Computed values

| crystal | symmetry | system | theory | result | experimental value |
|---|---|---|---|---|---|
| InGaSeTe | P-6m2, No. 187 | Cd incorporated on the In sublattice, 1 in 8 | PBE+D3(BJ) | lattice constant a 4.012 Å; lattice constant c 16.62 Å; mean distance from the doped site to its 4 nearest neighbours 2.788 Å; change in volume per atom -1.295 % | - |
| TaNbW2O8 | Cmm2, No. 35 | - | r²SCAN | lattice constant a 6.970 Å; lattice constant b 6.984 Å; lattice constant c 5.689 Å; density 9.227 g/cm³; mean distance to the nearest neighbour 1.996 Å; mean distance from O to its 3 nearest neighbours 2.043 Å | - |
| Mo | Im-3m | - | LDA | lattice constant a 3.115 Å; density 10.54 g/cm³; mean distance to the nearest neighbour 2.698 Å; shortest distance between two atoms 2.698 Å | a = 3.147 Å (bcc, 298 K), density = 10.22 g/cm³ (at STP) |
| MgCeLuGe2 | Cmmm | Si substituting for Ge (next to 4 Ce, 1 Ge, 2 Lu and 2 Mg), 12.5% Si | GGA-PBEsol | lattice constant a 10.02 Å; lattice constant b 10.27 Å; lattice constant c 4.209 Å; mean distance from the doped site to its 9 nearest neighbours 2.906 Å; change in volume per atom -0.452 % | - |
| Ga2AlAs2Sb | P3m1, No. 156 | Pb incorporated on the Ga sublattice (next to 1 As and 3 Sb), 1 in 8 | GGA-PBE | lattice constant a 4.226 Å; lattice constant c 10.38 Å; mean distance from the doped site to its 4 nearest neighbours 2.826 Å; change in volume per atom 3.504 % | - |
| YCu4Al8 | Immm, No. 71 | - | GGA-PBEsol | lattice constant a 5.087 Å; lattice constant b 8.719 Å; lattice constant c 8.719 Å | - |
| LiPt2 | Fd-3m, No. 227 | - | GGA-PBE | lattice constant a 7.432 Å | a = 7.6 Å (diffraction) |
| Fe3CoPdNi | Amm2 | - | GGA-PBEsol | lattice constant a 3.565 Å; lattice constant b 3.639 Å; lattice constant c 10.75 Å; density 9.325 g/cm³; mean distance to the nearest neighbour 2.484 Å; shortest distance between two atoms 2.443 Å | - |
| CSi2 | C2/m, No. 12 | - | GGA-PBE | lattice constant a 11.28 Å; lattice constant b 3.232 Å; lattice constant c 4.891 Å; β of the conventional cell 115.7 ° | - |
| K2SnTe3 | Cmce | - | GGA-PBE | lattice constant a 23.38 Å; lattice constant b 8.783 Å; lattice constant c 8.827 Å; density 4.249 g/cm³; mean distance to the nearest neighbour 3.065 Å; shortest distance between two atoms 2.781 Å | a = 23.151, b = 8.628, c = 8.654 Å (170 K, diffraction, on the paper's own axes) |
| ottemannite tin sesquisulfide | Pnma, No. 62 | Bi incorporated on the Sn sublattice (site 1 of 2), 6.25% Bi | GGA-PBEsol | lattice constant a 8.792 Å; lattice constant b 3.801 Å; lattice constant c 13.76 Å; mean distance from the doped site to its 6 nearest neighbours 2.750 Å; change in volume per atom 0.476 % | - |
| Si2CGe | Pmn21, No. 31 | - | GGA-PBEsol | lattice constant a 3.378 Å; lattice constant b 7.177 Å; lattice constant c 4.876 Å; density 3.956 g/cm³; mean distance to the nearest neighbour 2.020 Å; shortest distance between two atoms 1.912 Å | - |
| InGaPAs | R3m, No. 160 | Mg incorporated on the In sublattice, 1 in 7 | GGA-PBE | lattice constant a 4.122 Å; lattice constant c 20.36 Å; mean distance from the doped site to its 4 nearest neighbours 2.540 Å; change in volume per atom -0.535 % | - |
| Ga3PAsSb | P3m1, No. 156 | - | GGA-PBEsol | lattice constant a 4.057 Å; lattice constant c 9.964 Å | - |
| Mn2IrCoGe2 | P-6m2, No. 187 | Cu incorporated on the Ir sublattice, 1 in 6 | GGA-PBEsol | lattice constant a 4.132 Å; lattice constant c 5.188 Å; mean distance from the doped site to its 11 nearest neighbours 2.587 Å; change in volume per atom -0.837 % | - |
| zinc-blende GaP | F-43m | S substituting for P, 1 in 16 | GGA-PBEsol | lattice constant a 5.440 Å; mean distance from the doped site to its 4 nearest neighbours 2.434 Å; change in volume per atom 0.282 % | - |
| GaAlP2 | R3m, No. 160 | S incorporated on the P sublattice (next to 3 Al and 1 P), 1 in 14 | r²SCAN | lattice constant a 3.837 Å; lattice constant c 19.58 Å; mean distance from the doped site to its 4 nearest neighbours 2.458 Å; change in volume per atom 0.392 % | - |
| NaSn2As2 | R-3m | - | GGA-PBE | lattice constant a 4.062 Å; lattice constant c 28.02 Å; density 5.104 g/cm³; mean distance to the nearest neighbour 2.798 Å; shortest distance between two atoms 2.717 Å | a = 4, c = 27.562 Å (rhombohedral layered Zintl phase, hexagonal setting, powder XRD) |
| BiSb3Se3Te3 | Cm, No. 8 | As incorporated on the Se sublattice (next to 3 Sb), 1 in 9 | PBE+D3(BJ) | lattice constant a 7.144 Å; lattice constant b 4.181 Å; lattice constant c 19.56 Å; mean distance from the doped site to its 3 nearest neighbours 2.778 Å; change in volume per atom -1.129 % | - |
| InAlPAs | Pmm2 | - | r²SCAN | lattice constant a 4.070 Å; lattice constant b 4.097 Å; lattice constant c 5.794 Å | - |
| ThNiIn | P-62m, No. 189 | - | r²SCAN | lattice constant a 7.321 Å; lattice constant c 4.154 Å; density 10.48 g/cm³; mean distance to the nearest neighbour 2.851 Å; shortest distance between two atoms 2.732 Å | a = 7.367 Å (Fe2P type, along a) |
| Hf3CN2 | P6322, No. 182 | Se incorporated on the N sublattice (site 1 of 2), 25% Se | r²SCAN | lattice constant a 5.654 Å; lattice constant c 5.668 Å; mean distance from the doped site to its 6 nearest neighbours 2.530 Å; change in volume per atom 10.54 % | - |
| ZrNi4As2 | P42/mnm, No. 136 | - | GGA-PBEsol | lattice constant a 6.992 Å; lattice constant c 3.719 Å; density 8.693 g/cm³; mean distance to the nearest neighbour 2.396 Å; shortest distance between two atoms 2.328 Å | - |
| aluminium fluoride (AlF3) | Pm-3m, No. 221 | Zn incorporated on the Al sublattice, 11.1% Zn | GGA-PBEsol | lattice constant a 3.645 Å; mean distance from the doped site to its 6 nearest neighbours 1.934 Å; change in volume per atom 2.597 % | - |
| Ga5AlN5P | P3m1 | O substituting for N (site 1 of 5), 6.67% O | GGA-PBE | lattice constant a 3.316 Å; lattice constant c 16.46 Å; mean distance from the doped site to its 4 nearest neighbours 2.085 Å; change in volume per atom 1.296 % | - |
| Co3Ni2Si10 | C2/m, No. 12 | - | r²SCAN | lattice constant a 12.49 Å; lattice constant b 3.765 Å; lattice constant c 9.230 Å; density 5.052 g/cm³; mean distance to the nearest neighbour 2.288 Å; β of the conventional cell 119.5 ° | - |
| rhombohedral BTO | R3m, No. 160 | under +1% of biaxial strain in the (0001) plane | GGA-PBEsol | lattice constant a 5.706 Å; lattice constant c 6.923 Å | unstrained BaTiO3 (R3m): a = 5.655, c = 6.955 Å (diffraction) |
| L11 PtCu | - | - | GGA-PBEsol | lattice constant a 2.704 Å; lattice constant c 12.71 Å | a = 2.7, c = 12.9 Å (L1_1 (rhombohedral, ordered)) |
| Zn2HgSeTe2 | I-4m2, No. 119 | Li incorporated on the Hg sublattice, 1 in 5 | GGA-PBEsol | lattice constant a 4.209 Å; lattice constant c 18.57 Å; mean distance from the doped site to its 4 nearest neighbours 2.646 Å; change in volume per atom -1.702 % | - |
| A15 trichromium silicide | - | Ti incorporated on the Cr sublattice, 1 in 24 | GGA-PBEsol | lattice constant a 4.481 Å; mean distance from the doped site to its 14 nearest neighbours 2.625 Å; change in volume per atom 1.106 % | - |
| L10 MnGa | - | - | GGA-PBE | lattice constant a 2.716 Å; lattice constant c 3.656 Å; density 7.675 g/cm³; mean distance to the nearest neighbour 2.651 Å; shortest distance between two atoms 2.651 Å | - |
| alpha-PbO2-type germania | - | - | GGA-PBEsol | lattice constant a 4.333 Å; lattice constant b 5.354 Å; lattice constant c 4.805 Å; density 6.234 g/cm³; mean distance to the nearest neighbour 1.883 Å; shortest distance between two atoms 1.883 Å | GeO2 (α): density = 6.239 g/cm³ |